Simulation summary

* NiSn₂ [Pnnm]: HSE06 hybrid DFT (remark: doubtful: it relaxed to a cell whose proportions differ from the given one's by over 8%) V/N 20.4 Å3/atom
* Al₄N₂PAs [R3m]: HSE06 hybrid DFT V/N 15.4 Å3/atom
* BaPt [R-3m]: r2SCAN meta-GGA V/N 38.3 Å3/atom [experiment: BaPt (P63/mmc): volume 30.01 Å³/atom (293 K, diffraction)]
* omega-zirconium: DFT-LDA V/N 21.6 Å3/atom [experiment: Zr (Im-3m): volume 23.72 Å³/atom (diffraction)]
* Li₃TaSe₂Te₂ [Cmm2]: PET-OMat-S (machine-learned potential) V/N 33.9 Å3/atom
* Sc3GaAlN5 [R3m]: PET-OMat-S (machine-learned potential) V/N 13.3 Å3/atom
* Pd₅Sn [C2/m]: PET-OMat-S (machine-learned potential) V/N 16.0 Å3/atom
* MgZn₂SeTe₂ [Imm2]: PET-OMAD-S+D3(BJ) (machine-learned potential) V/N 26.5 Å3/atom
* MgHgSe₂ [P-4m2]: r2SCAN+SOC V/N 27.7 Å3/atom
* K₂CdSnS₄ [I-4], at 0.5 GPa: PET-OMat-S+D3(BJ) (machine-learned potential) V/N 27.4 Å3/atom
* MgCd3Se4 [P-43m]: PET-MAD-S 1.6 (machine-learned potential) V/N 28.1 Å3/atom
* RuPdSi₂ [Fm-3m]: SCAN V/N 13.0 Å3/atom
* MgSO₄ (anhydrous magnesium sulfate) [I-4]: WC V/N 14.9 Å3/atom [experiment: MgSO4 (Pnma): volume 11.30 Å³/atom (4 K, diffraction)]
* TaV2C2 [R-3m]: GGA-PBEsol V/N 10.9 Å3/atom
* HfIn₂Pt₂ [C2/m]: MACE-MPA-0 (machine-learned potential) V/N 20.5 Å3/atom
* Ir₂In₂B [Immm], at 3 GPa: DFT-LDA V/N 15.2 Å3/atom